Simulation summary

| Formula | Symmetry | System | experimental value | Theory | Remark | Result |
|---|---|---|---|---|---|---|
| trigonal Sc₂AlGaW₂O₁₂ | P3̄, no. 147 | - | - | PET-OMat-S (machine-learned potential) | - | bulk modulus 173 GPa |
| Ir3Cu | P4/mmm | - | - | HISS | - | Debye temperature from elastic constants 416.6 K |
| L12 TiIr₃ | - | - | volume = 14.21 Å³/atom (diffraction) | HSE06 | - | atomic volume 14.1 A^3/atom |
| BaSrB2S5 | P1 | - | - | SevenNet-0 (machine-learned potential) | - | formation enthalpy -1.22 eV atom⁻¹ |
| Zr4PdAg3 | P4/mmm | - | - | AM05 | - | density of states N(E) averaged over approximately E_F ± 0.2 eV 1.023 states/eV per atom |
| rhombohedral Ga₅AsSb₄ | R3m, no. 160 | - | - | PBEsol | - | bulk modulus 54 GPa |
| rhombohedral Hf₂Ta₃Pt | R3̄m, no. 166 | - | - | MS-B86bl | - | density of states N(E) averaged over approximately E_F ± 0.2 eV 0.676 states/eV per atom |
| thortveitite-type Sc₂Ge₂O₇ | C2/m, no. 12 | - | - | SevenNet-l3i5 (machine-learned potential) | - | atomic volume 12.9 A^3/atom |
| rhombohedral Cs₃Li₃Sb₂ | R3̄m, no. 166 | - | - | PBEsol | - | m_e* 0.19 mₑ |
| tetragonal CsKLi₂Te₂ | P4mm, no. 99 | - | - | LDA | - | atomic volume 30.4 A^3/atom |
| tetragonal CaPdGa₂Pb | I4mm, no. 107 | - | - | r2SCAN | - | calculated energy band gap 0.00 eV |
| dolomite-type BaB₂SnO₆ | - | (0001)-plane biaxial strain: -1.5%, cell clamped out of plane | - | r2SCAN+SOC | - | energy difference ΔE with respect to the unstrained lattice 5.936 meV atom⁻¹; average of the two in-plane principal stresses (tension taken as positive) -5.050 GPa |
| tetragonal Mg₂ScZrAu₂Ag₂ | P4̄m2, no. 115 | - | - | r2SCAN | - | calculated energy band gap 0.00 eV |
| BaYPd2P2 | P-3m1 | - | - | revTPSS | - | formation enthalpy -1.13 eV atom⁻¹ |
| CuGa2AsS2 | I-4m2 | +2% uniaxial strain along [100] | - | PBEsol+D3(BJ) | - | energy difference ΔE with respect to the unstrained lattice 2.413 meV atom⁻¹; uniaxial stress σ (positive in tension) 2.006 GPa |
| MgY2Au | P4/mmm | - | - | MACE-MPA-0 (machine-learned potential) | - | elastic stiffness c44 32.80 GPa; polycrystalline Poisson's ratio ν (Hill average) 0.298; polycrystalline P-wave velocity 3.615 km s⁻¹; aggregate shear-wave velocity V_S 1.939 km s⁻¹; Debye temperature from elastic constants 219.4 K |
| rhombohedral Cd₅SeTe₄ | R3m, no. 160 | - | - | MS-PBEl | doubtful: it includes the strain energy of another functional's geometry | formation enthalpy -0.47 eV atom⁻¹ |
| cubic CaHfF₆ | - | - | - | M06-SX | - | atomic volume 19.4 A^3/atom |
| rock salt MgSe | - | - | - | vdW-DF3-opt1 | - | atomic volume 20.3 A^3/atom |
| hexagonal HfAu₅ | P6̄2m, no. 189 | - | - | PBEsol | - | lowest zone-center optical phonon frequency (negative if imaginary) 54.56 cm-1; phonon contribution to the basal-plane electrical resistivity at room temperature 23.66 μΩ·cm; phonon-limited resistivity along the c axis at room temperature 14.55 μΩ·cm; dimensionless electron–phonon coupling λ_el-ph 0.392; average distance an electron travels between collisions at room temperature 7.787 nm |
| hexagonal TiW₃N₄ | P6̄m2, no. 187 | - | - | PET-OMAD-S (machine-learned potential) | - | atomic volume 9.9 A^3/atom |
| tetragonal TaNbCo₄Al₆ | I4/mmm, no. 139 | - | - | MACE-MPA-0 (machine-learned potential) | - | aggregate shear-wave velocity V_S 3.687 km s⁻¹; Debye temperature from elastic constants 517.7 K |
| LaYPt2 | Amm2 | - | - | BEEF-vdW | - | density of states N(E) averaged over approximately E_F ± 0.2 eV 0.694 states/eV per atom; average v_F 4.679 10⁵ m/s |
| monoclinic Si₂GeGa | Cm, no. 8 | - | - | rMS-RPBEl | - | atomic volume 19.4 A^3/atom |